DFT results

Formula, Space group, System, Theory, Remark, Result, experimental value
orthorhombic MoO₃, -, -, r²SCAN+U, -, shear modulus G 39 GPa; E 90 GPa, -
Ag4Bi2O5, Pnna, -, r2SCAN, -, calculated density 8.48 g/cm3; E_hull (compound itself excluded from the hull) 6 meV atom⁻¹; cohesive energy (E_coh) 3.42 eV/atom, -
BaAl₂O₇B₂, R32, -, r2SCAN, -, crystal elongation from the Wulff construction 1; flatness of the Wulff construction 1.32; relative area of the most exposed facet family in the Wulff construction 81 %; weighted surface energy γ̄ (Wulff shape) 0.84 J/m²; ΔE_f (5 nm particle) -2.949 eV/atom; Wulff shape sphericity Ψ 0.843, -
α-CeC₂, -, -, r²SCAN+rVV10, -, calculated density 5.97 g/cm3; E_hull (compound itself excluded from the hull) 13 meV atom⁻¹; cohesive energy (E_coh) 6.89 eV/atom; Fermi-level density of states 0.58 per eV per atom, density 5.56 g/cm³ (X-ray density)
BaTa2O6, P-31m, (0001) surface, "band alignment (HSE06, as a correction to r²SCAN)", about 2.4 eV more on a face of like energy, HSE06 limiting barrier height from InP at the most stable surface -0.16 eV, -
Ga₄HgAs₄S, Cm, -, r2SCAN, -, calculated band gap E_g 0.7 eV, -
zinc blende MgO, -, -, r2SCAN, -, formation energy -2.8 eV/atom, "MgO (periclase, Fm-3m): formation enthalpy -601.7 kJ/mol (298 K, coarse crystals)"
InCdAsS, R3m, V_Cd⁰ center, r²SCAN+rVV10, -, net moment change per monovacancy (ΔM_vac) 0.00 μ_B, -
MoRh18Zn10B8, P4/mbm, -, r2SCAN, -, calculated density 9.87 g/cm3; E_hull (compound itself excluded from the hull) 49 meV atom⁻¹; cohesive energy (E_coh) 4.96 eV/atom; Fermi-level density of states 0.30 per eV per atom, -
WV₇La₈O₃₂, P1, -, PBEsol, the magnetic order is undecided, maximum local moment m_max 0.50 μ_B; volume magnetization μ_0M 0.02 T; ferromagnetic stabilization energy relative to the lowest competing magnetic order 0.0 meV per magnetic atom, -
rock salt VN, -, treated as non-magnetic, r2SCAN, -, volume 9 Å^3/atom, VN (Fm-3m): volume 8.77 Å³/atom (diffraction)
(112̄0) ZrSr₄O₆ surface, R3̄c, -, r2SCAN, "on (11−20), C next to Sr, H to O and Sr", "ΔE‡_diss(CH₄*, r²SCAN) 0.73 eV; r2SCAN activation energy for CH₄ dissociation from the gas phase 0.534 eV; transition-state (TS) energy for CH₄ splitting at the r2SCAN level 0.53 eV", -
chalcopyrite GaCuTe₂, -, -, HSE06, -, calculated band gap E_g 1.3 eV, "band gap 1.24 eV (300 K, p-type)"
MoV₃O₆, R3, -, r²SCAN+U+rVV10, -, maximum local moment m_max 1.59 μ_B; volume magnetization μ_0M 0.00 T; ferromagnetic stabilization energy relative to the lowest competing magnetic order -67 meV per magnetic atom, -
(310) TlLu₃C surface, Pm3̄m, -, r2SCAN, -, γ_surf 1.7 J/m², -
NiCr₃, Cmmm, -, r2SCAN, -, bulk elastic modulus 128 GPa, -
AgIn3P2Te2, P-4m2, interstitial H, r²SCAN+rVV10, may include the filling of a band, binding energy E_b of one inserted H atom -1.33 eV, -
(102) Cu₄CsS₃ surface, P4/mmm, -, r2SCAN, -, electron work function 4.2 eV, -
(111̄) Zr₂HfC₂ surface, C2/c, -, r2SCAN, -, γ_surf 2.1 J/m², -
FeMn₃, Pmmm, -, r2SCAN, -, calculated band gap E_g 0.0 eV, -
GaInAg₂S₄, I4̄, -, r²SCAN+rVV10, -, volume 23 Å^3/atom, -
(101) scheelite-type TcNaO₄ surface, -, "atoms: as cut, against: water", band alignment in G0W0 (on r²SCAN's bands), -, G0W0 ionization potential 7.28 eV; EA (G0W0) 1.97 eV; G₀W₀ band-edge margin for HER at pH 7 2.06 eV; G0W0 driving force for oxygen evolution at pH 7 2.02 eV; limiting overpotential available for photocatalytic splitting of neutral water from G_0W_0 band edges 2.02 eV, -
Hg₂GeTe₄, I4̄, -, r2SCAN, -, calculated density 6.95 g/cm3; E_hull (compound itself excluded from the hull) -12 meV atom⁻¹; cohesive energy (E_coh) 2.13 eV/atom, -
NiCl₂O₈, R3̄, -, rev-vdW-DF2, -, interlayer slip barrier per unit area 3.69 meV Å⁻²; sliding barrier ΔE_slide (larger value if there are two inequivalent gaps) 3.69 meV Å⁻², -
Al₂NiY, Cmcm, -, PBEsol, -, net magnetization 0.0 μ_B/atom, -
CuBa, P6₃/mmc, -, vdW-DF3-opt2, -, volume 34 Å^3/atom, -
WHg₃Cu₈Si₄Te₈Se₈, C2, -, r²SCAN+rVV10, -, volume 25 Å^3/atom, -
Al₂Ga₂La, I4/mmm, treated as non-magnetic, r2SCAN, -, calculated band gap E_g 0.0 eV, -
Tl2Cu2SnS4, Ibam, -, PBEsol, -, formation energy -0.3 eV/atom, -
InBiS₂, P2₁/m, -, r²SCANh, -, formation energy -0.6 eV/atom, -
Sc₂BC₂, I4/mmm, -, r2SCAN, -, shear modulus G 78 GPa; E 199 GPa, -
ReTe₂, P1̄, -, HSE06+D3, -, "calculated smallest direct band-gap energy E_g,dir 0.91 eV; calculated E_g (with SOC) 0.38 eV; calculated density 10.37 g/cm3; E_hull (compound itself excluded from the hull) 7 meV atom⁻¹", "ReTe2 (orthorhombic, Pbca): density 9.712 g/cm³ (calculated from lattice constants)"